At the DFT-PBE level, SrZrO3 [R3m] shows a formation energy of -3.26 eV/atom. Experiment gives SrZrO3 (Pnma) a formation enthalpy of -1767.3 kJ/mol (298 K). According to DFT-PBE, Ca2LaTaO6 [Pmm2] has a calculated band gap of 2.35 eV. At the PBE0 level, Cu3VSeS3 [R3m] shows a calculated smallest direct gap of 3.150 eV. At the PET-OMat-S (machine-learned potential) level, AgFeP [P-62m] (remark: without LO-TO splitting) shows a highest zone-center phonon frequency of 306 cm-1. At the DFT-r2SCAN level, YLuSi2O7 [C2/m] (ε_biax = -1% in the (100) plane) shows a volume of 12.7 Å³/atom. At the GFN1-xTB (tight binding) level, δ′-Ti2N [I41/amd] (+1.6% biaxial strain in the (001) plane) shows a volume of 12.4 Å³/atom. When unstrained Ti2N (I41/amd) is measured, the volume is 12.58 Å³/atom (diffraction). According to HSE06@PBE, Tl2Ga2SeTe3 [Fmm2] (-1.5% uniaxial strain along [100]) has a calculated smallest direct gap of 0.580 eV. At the r2SCAN+rVV10 level, ordered W0.5Mo0.5O3 [Pmn21] (ε_biax = +1% in the (010) plane) shows a volume of 12.3 Å³/atom.